PBE+D3(BJ) predicts that F6HgSi (space group P4/mmm) has a heat of formation of -2.0 eV/atom.

PBE predicts that the Nb-W-Al compound NbWAl10 (space group P312) (-1.5% (0001) biaxial strain) has an energy difference ΔE with respect to the unstrained lattice of 5.948 meV per atom and a mean in-plane normal stress in the tension-positive convention of -4.099 GPa.

PW91 gives Ge2Si2TiZr (space group F222) (remark: doubtful: it includes the strain energy of another functional's geometry) a heat of formation of -0.4 eV/atom.

r²SCAN predicts that rhombohedral BiFeO3 (space group R3c) has an atomic volume of 12 A^3/atom. In experiments on it, the volume is 12.40 Å³/atom (10 K, diffraction).

PBE predicts that ordered Mg0.5Zn0.5O (space group Pmc21) has an atomic volume of 12 A^3/atom.

GFN1-xTB (tight binding) predicts that RePt9 (space group P-6m2) (at 6 GPa) (remark: doubtful: it relaxed to a cell whose proportions differ from the given one's by over 8%) has an atomic volume of 17 A^3/atom.

SevenNet-l3i5 (machine-learned potential) gives RuPd2Ni3Si3 (ruthenium palladium nickel silicide) (space group Amm2) (-1.5% (001) biaxial strain) an atomic volume of 12 A^3/atom.

PBEsol predicts that PtNiGe2 (platinum nickel germanide) (space group Pmn21) (+1.8% [010]/[001] shear strain) has a DOS within ~0.2 eV of EF of 0.299 states/eV per atom, an energy difference ΔE with respect to the unstrained lattice of 1.463 meV per atom and a shearing stress (τ) of 1.771 GPa.

SevenNet-l3i5 (machine-learned potential) gives the Ir-Rh-Co-Al compound Ir2RhCoAl4 (space group P4/mmm) an atomic volume of 13 A^3/atom.

GFN1-xTB (tight binding) predicts that ordered W0.25Mo0.75S2 (space group Pmm2) (+2% (010) biaxial strain) (remark: doubtful: it relaxed to a cell whose proportions differ from the given one's by over 8%) has a directionally averaged hole effective mass (harmonic mean) of 0.870 m₀, an energy difference ΔE with respect to the unstrained lattice of 8.476 meV per atom and a mean in-plane normal stress in the tension-positive convention of 3.737 GPa.

HSE06@PBE predicts that InGaAl2N4 (indium gallium aluminum nitride) (space group Cm) (-1% (001) biaxial strain) has a calculated Eg of 2.9 eV.

LDA predicts that ClNZn2 (space group P3m1) (remark: without LO-TO splitting) has an ω_max(Γ) of 620 cm^-1.

PBE gives a freestanding sheet of Ag2Ga2SSeTe2 a DOS within ~0.2 eV of EF of 0.326 states/eV per atom.

r²SCAN predicts that GeSiO4 (space group Ima2) (on the lattice of SnSiO4) has a calculated direct gap Eg,dir of 3.488 eV.

PBE gives TaHfC2 (tantalum hafnium carbide) (space group C2/m) a volumetric mass density of 13.45 g/cm3, a mean NN distance of 2.255 Å, an a-axis length of 10.69 Å, a b lattice parameter of 3.224 Å, a c of 9.106 Å and a conventional unit-cell parameter β of 115.2 degrees. When Ta0.5Hf0.5C (alloy, rock salt, Fm-3m) is measured, the density is 13.6 g/cm³ (X-ray diffraction).

PBE gives Se (space group C2/m) an average electron speed at the Fermi level of 5.889 10⁵ m/s.

PBEsol predicts that HfTaNb2Si4 (hafnium tantalum niobium silicide) (space group Pmmm) (at a pressure of 20 GPa) has a DOS within ~0.2 eV of EF of 0.433 states/eV per atom.

PET-MAD-S 1.6 (machine-learned potential) gives B2NP (space group R3m) an atomic volume of 9 A^3/atom.

PBE predicts that GeN2OSi (space group Cc) (+1.5% (001) biaxial strain) has a maximum distance from O to its first-shell neighbors of 1.790 Å and an ε⊥ (normal to the (001) plane) of -0.365 %.

r²SCAN predicts that a freestanding sheet of BiGeInSe4 (remark: doubtful) has an IP of 5.8 eV.

PBE predicts that GeHf2O8Sn (space group Cmmm) has an electron effective mass m* of 0.33 m₀.

PBE0@PBE predicts that As2Ga3Sb (space group Cm) has a calculated direct gap Eg,dir of 1.432 eV.

LDA gives K2SeBr6 (space group Fm-3m) (+1% uniaxial strain along [110]) (remark: doubtful) an electron effective mass m* of 0.26 m₀.

PBE gives the Ti-Mn-Ir compound Ti2MnIr (space group P4/mmm) (with the lattice vectors of Ti2MnCo) a DOS within ~0.2 eV of EF of 0.210 states/eV per atom and an average electron speed at the Fermi level of 4.215 10⁵ m/s.